Cu₂SnSeS₂ (Imm2)
functional: PBEsol
bulk modulus: 74 GPa

Ti3HSiO (Cmcm)
functional: r2SCAN
volume: 11.1 Å³/atom

Fe₇Co₂₄Sn (Pm3̄m)
functional: r2SCAN
largest atomic moment: 2.97 μB
magnetisation: 1.99 T
size of the spin polarisation at Fermi level: 51 %
lead of parallel spins over the best other order: 144 meV per magnetic atom

La4Sn3 (I-43d)
functional: r2SCAN+rVV10
net magnetic moment: 0.00 μB/atom

Sr2Ca2MnFe3O12 (Pm)
functional: r2SCAN+U
net magnetic moment: 0.75 μB/atom

neodymium orthoferrite (NdFeO₃)
functional: r2SCAN+U
formation energy: -2.81 eV/atom
measured: formation enthalpy = -1362 kJ/mol, or -2.824 eV/atom (298.15 K)

Hf₃OsCu₂ (P3̄m1), (101̄2) surface plane
functional: r2SCAN
work function: 4.13 eV

Y₄InN₃ (P6₃/mmc)
functional: r2SCAN
volume: 17.9 Å³/atom